DFT results

GGA-PBEsol predicts that a substitutional germanium impurity at the silicon site in CoAl₆Si₂ (P31m, No. 157) (1 out of 12) has a substitution energy of 0.00 eV. GGA-PBEsol predicts that a substitutional selenium impurity at the phosphorus site in Ca₅SbP₂ (Fmmm, No. 69) (1 out of 8) has a DOS near E_F (about ±0.4 eV) of 0.302 states/eV per atom. r²SCAN+SOC predicts that a substitutional sodium impurity at the lithium site in LiRuO₃ (R3̄c, No. 167) (1 out of 8) (remark: doubtful: a missing or small moment may come from starting with too little spin, or none) has a DOS near E_F (about ±0.4 eV) of 0.609 states/eV per atom. Stillinger-Weber (force field) predicts that Hg₂SSe (I4̄2d, No. 122) has an incompressibility of 59 GPa. r²SCAN predicts that a SnNi₂Se₃(0001) slab (P3̄m1, No. 164) (d_slab = 10.1 Å) has a mean nearest-neighbor separation of 2.422 Å, a vertical distance between the film's topmost and bottommost nuclei of 8.094 Å and a minimum interatomic distance of 2.363 Å. r²SCAN gives a Cu₃In(0001) slab (P6₃/mmc, No. 194) (d_slab = 10.7 Å) a work function of 4.67 eV. GGA-PBEsol gives a substitutional titanium impurity at the zirconium site in ZrNbCu₂Si₄ (P4mm, No. 99) (1 out of 4) a DOS near E_F (about ±0.4 eV) of 0.230 states/eV per atom. vdW-DF-cx gives MgLaAu₄Zn₂ (R3̄m, No. 166) (remark: doubtful: it includes the strain energy of another functional's geometry) an E_f of -0.52 eV per atom. GGA-PBEsol predicts that a substitutional scandium impurity at the tungsten site (next to 6 S) in W₂Mo₂S₅Te₃ (P3m1, No. 156) (1 out of 6) has a calculated energy of the lowest unoccupied state relative to the highest occupied state of 0.000 eV. TM predicts that a RbSrSb(101) slab (P4/nmm, No. 129) (d_slab = 9.3 Å) has a calculated energy band gap of 1.13 eV. r²SCAN predicts that ScTe (P6₃/mmc, No. 194) has a V/N of 25.4 Å^3/atom. As measured, it has a volume of 24.71 Å³/atom (293 K, diffraction). r²SCAN gives the (110) surface of Co2ZnSi (P4/mmm) (7.6 Å film) a mean nearest-neighbor separation of 2.339 Å, a vertical distance between the film's topmost and bottommost nuclei of 5.920 Å and a minimum interatomic distance of 2.259 Å.